Calculated properties

We ran HSE06 hybrid DFT on ordered HfGe0.5Si0.5O4 [P2/m, no. 10] (in the unit cell of Hf2SnSiO8) and found that its calculated smallest direct gap is 3.149 eV.
We ran DFT-LDA on C40 CrSi2 (+1.5% (0001) biaxial strain) and found that its calculated smallest direct gap is 0.434 eV. In the lab, unstrained CrSi2 (P6222) shows a smallest direct gap of 0.67 eV (optical absorption).
When PbC2O4 [C2/c, no. 15] (-0.8% (010) biaxial strain) is calculated with HSE06 hybrid DFT, the calculated smallest direct gap is 4.216 eV.
We ran HSE06 hybrid DFT on SrZrTi2O7 [C2, no. 5] (in the unit cell of CaZrTi2O7) and found that its calculated smallest direct gap is 5.500 eV and its hole mass (harmonic mean over directions) is 1.917 m_e.
When CO2 [Pa-3, no. 205] is calculated with HSE06+D3, the calculated smallest direct gap is 8.572 eV.
When a freestanding sheet of Hf3S4Se2 is calculated with HSE06@PBE, the calculated smallest direct gap is 1.732 eV.
When SiS2 [C2/m, no. 12] is calculated with r2SCAN+rVV10, the calculated smallest direct gap is 1.314 eV.
We ran r2SCAN meta-GGA on Si2C3 [C2/m, no. 12] (+2% [100] uniaxial strain) and found that its calculated smallest direct gap is 1.929 eV.
We ran HSE06 hybrid DFT on Cs2TlCl3 [Immm] and found that its calculated smallest direct gap is 5.148 eV.
When C7H6N4Te [P-1, no. 2] is calculated with DD-RSH-CAM, the calculated smallest direct gap is 3.834 eV.
We ran HSE06+D3 on C14H14N4O6 [P-1] (+2.4% uniaxial strain along [010]) and found that its calculated smallest direct gap is 3.571 eV, its energy relative to the unstrained cell is 0.139 meV/atom and its uniaxial stress, positive in tension is 0.396 GPa.
We ran DFT-LDA on AgGaS2 [P3m1] and found that its calculated smallest direct gap is 0.987 eV. When AgGaS2 (chalcopyrite, I-42d) is measured, the band gap is 2.64 eV.
When ordered In0.25Al0.75Se [P63mc, no. 186] (in the unit cell of InAl3Te4) is calculated with DFT-LDA, the calculated smallest direct gap is 0.492 eV.
We ran PBE0 on tetragonal SrTiO3 and found that its calculated smallest direct gap is 4.200 eV. In experiments on it, the band gap is 3.2 eV (single crystal, 4.2 K, spectroscopic ellipsometry).
We ran HSE06 hybrid DFT on Sr2ZnH6 [P-3m1, no. 164] and found that its calculated smallest direct gap is 2.671 eV.
When Na4ZnSb2 [R-3m, no. 166] is calculated with SOGGA, the calculated smallest direct gap is 0.864 eV.